{"compound": "MoSi2-type Hf2Cu", "space_group": "I4/mmm, no. 139", "system": "+2.4% uniaxial strain parallel to [001]", "method": "GGA-PBE", "remark": "without LO-TO splitting", "highest optical phonon frequency at Γ [1/cm]": 151}
{"compound": "cubic C", "space_group": "Fd-3m, no. 227", "system": "-0.75% isotropic strain within the (111) plane", "lab value": "unstrained C (diamond, Fd-3m): smallest direct gap = 7.4 eV (300 K)", "method": "GW (G0W0@PBE)", "theoretical minimum direct band gap [eV]": 7.190}
{"compound": "hexagonal-diamond Ge", "space_group": "P63/mmc, no. 194", "method": "GGA-PBE", "relative total energy (P43212 phase taken as zero) [meV/atom]": -124.2}
{"compound": "Ho4Ni13C4", "space_group": "Cmmm", "method": "GGA-PBE", "heat of formation [eV per atom]": -0.35}
{"compound": "tetragonal Cu2TlInSe4", "space_group": "I-4, no. 82", "system": "+2.4% uniaxial strain parallel to [001]", "method": "GGA-PBE", "energy relative to the unstrained structure [meV/atom]": 1.551, "longitudinal stress in uniaxial tension (+) or compression (−) [GPa]": 0.847}
{"compound": "HfSnO4", "space_group": "Cmmm", "system": "+0.8% biaxial strain in the (010) plane", "method": "HSE06@PBE", "theoretical minimum direct band gap [eV]": 4.017}
{"compound": "SnC3O8", "space_group": "C2", "method": "GGA-PBEsol", "remark": "doubtful", "harmonic mean of the directional hole effective masses [m_0]": 3.530}
{"compound": "cubic perovskite BaZrO3", "system": "(001) plane strained biaxially by +3%, remaining dimensions unchanged", "lab value": "unstrained BaZrO3 (cubic perovskite, Pm-3m): smallest direct gap = 4.86 eV (UV-visible transmittance)", "method": "HSE", "theoretical minimum direct band gap [eV]": 4.658}
{"compound": "tetragonal InAl2P2As", "space_group": "I-4m2, no. 119", "system": "constrained to the InGa2P2As lattice", "method": "PET-OMat-S (machine-learned potential)", "elastic tensor component C44 [GPa]": 49.52}
{"compound": "PtCo5Si3", "space_group": "Amm2", "system": "on the lattice of PtPd5Si3", "method": "GGA-PBEsol", "mean NN distance [Å]": 2.378, "d_avg (Co site to first-shell neighbours) [Å]": 2.682}
{"compound": "tetragonal GaAlN2", "space_group": "P4/mmm, no. 123", "method": "GGA-PBE", "bulk modulus [GPa]": 233}
{"compound": "NaCoTiO4", "space_group": "Pnma", "method": "PBE+U", "cell volume per atom [Å^3/atom]": 10.5}
{"compound": "monoclinic Ga2NbSbO8", "space_group": "Cm, no. 8", "method": "r²SCAN", "electron band mass [m_0]": 0.45}
{"compound": "tetragonal SnSe2", "space_group": "I-42d, no. 122", "lab value": "SnSe2 (trigonal, P-3m1): electron mass = 2.9 m_e (density-of-states)", "method": "r²SCAN", "remark": "doubtful", "electron band mass [m_0]": 0.30}
{"compound": "orthorhombic Co3Pt3Al2", "space_group": "Fmmm, no. 69", "method": "MACE-MPA-0 (machine-learned potential)", "bulk modulus [GPa]": 207}
{"compound": "tetragonal TaP", "space_group": "I41md, no. 109", "method": "GGA-PBE", "cell volume per atom [Å^3/atom]": 15.9}
{"compound": "Sn4O7Te", "space_group": "Pmm2", "method": "GGA-PBE", "theoretical energy gap [eV]": 0.00}
{"compound": "trigonal Fe5Mn", "space_group": "P-3m1, no. 164", "method": "GGA-PBEsol", "remark": "doubtful", "mean density of states in a window of roughly ±0.2 eV centred on E_F [states/eV per atom]": 1.539, "spin polarization ratio near the Fermi energy [%]": 8.79, "maximum atom-resolved spin moment [Bohr magnetons]": 1.260}
{"compound": "TiBi2FeO6", "space_group": "C2/m", "method": "GGA-PBEsol", "cell volume per atom [Å^3/atom]": 11.7}
{"compound": "rhombohedral MnFeCo3Pd3", "space_group": "R-3m, no. 166", "method": "WC", "cell volume per atom [Å^3/atom]": 12.7}
{"compound": "monoclinic SiGe", "space_group": "P21/m, no. 11", "system": "-2.4% isotropic strain within the (001) plane", "method": "GGA-PBE", "softest optical mode frequency at q = 0 (negative if unstable) [1/cm]": 74.74}
{"compound": "In2AlP3", "space_group": "P3m1", "method": "GGA-PBE", "cell volume per atom [Å^3/atom]": 24.5}
{"compound": "monoclinic Mo4Se5Te3", "space_group": "Pm, no. 6", "system": "-0.5% isotropic strain within the (001) plane", "method": "r2SCAN+D3(BJ)-ATM", "remark": "without LO-TO splitting", "highest optical phonon frequency at Γ [1/cm]": 337}
{"compound": "hexagonal WMoTe4", "space_group": "P-6m2, no. 187", "method": "GLLB-SC", "electron band mass [m_0]": 0.47}
{"compound": "trigonal InAl2P2N", "space_group": "P3m1, no. 156", "method": "PET-MAD-S 1.6 (machine-learned potential)", "remark": "doubtful: the cell is unstable against strain in DFT", "polycrystalline shear modulus in the Voigt-Reuss-Hill approximation [GPa]": 36.30, "Young's modulus (Voigt–Reuss–Hill average) [GPa]": 96.27, "elastic tensor component C11 [GPa]": 125.1, "elastic tensor component C12 [GPa]": 72.56, "elastic tensor component C13 [GPa]": 59.21, "elastic tensor component C33 [GPa]": 212.7}
{"compound": "orthorhombic NiSi", "space_group": "Pmmn, no. 59", "lab value": "a = 3.021 Å (synchrotron powder XRD, on the paper's own axes); NiSi (B31 (MnP type), Pnma): density = 5.86 g/cm³", "method": "GGA-PBEsol", "a [Å]": 2.956, "b [Å]": 3.272, "unit cell dimension c [Å]": 4.676, "mass per unit volume [g/cm³]": 6.372, "mean NN distance [Å]": 2.333, "shortest distance between nickel and a neighbouring atom [Å]": 2.333}
{"compound": "orthorhombic CePtSi2", "space_group": "Cmcm, no. 63", "system": "+1% isotropic strain within the (100) plane", "lab value": "unstrained CePtSi2 (Cmcm): volume = 18.99 Å³/atom (diffraction)", "method": "GGA-PBE", "cell volume per atom [Å^3/atom]": 19.2}
{"compound": "monoclinic Na4AuCuP2", "space_group": "C2/m, no. 12", "method": "GGA-PBE", "harmonic mean of the directional hole effective masses [m_0]": 0.474}
{"compound": "monoclinic Al2Ga6Te3Se3S2", "space_group": "Pm, no. 6", "system": "at 3 gigapascals", "method": "r2SCAN+D3(BJ)", "a [Å]": 6.517, "b [Å]": 3.778, "unit cell dimension c [Å]": 15.60, "mass per unit volume [g/cm³]": 5.000, "mean NN distance [Å]": 2.424, "shortest Se–neighbor distance in the first coordination shell [Å]": 2.435}
{"compound": "trigonal CoAgSn2", "space_group": "P-3m1, no. 164", "method": "MACE-MPA-0 (machine-learned potential)", "softest optical mode frequency at q = 0 (negative if unstable) [1/cm]": 95.46}
{"compound": "LaGaO3", "space_group": "I4/mcm", "lab value": "LaGaO3 (Pnma): volume = 11.78 Å³/atom (diffraction)", "method": "SevenNet-l3i5 (machine-learned potential)", "cell volume per atom [Å^3/atom]": 12.1}
{"compound": "alpha-Sn", "space_group": "Fd-3m", "system": "-0.8% uniaxial strain along [001]", "method": "GGA-PBE", "mean density of states in a window of roughly ±0.2 eV centred on E_F [states/eV per atom]": 0.086, "energy relative to the unstrained structure [meV/atom]": 0.250, "longitudinal stress in uniaxial tension (+) or compression (−) [GPa]": -0.280}